First-principles data

Formula; Symmetry; Method; Elastic shear modulus [GPa]; Modulus of elasticity [GPa]; experiment
LiGeSi3As4; C2/m; r2SCAN+rVV10; 19; 48; -
Zr3N4; R3m; PBEsol; 67; 182; Zr3N4 (Pnma): Young's modulus 171.5 GPa (film, mean of five paired hardness and modulus readings)
lithium molybdenum oxide (Li₄MoO₅); I4; r2SCAN+U; 57; 137; -
ZnGa19Nb4PO40; P1; r2SCAN; 78; 203; -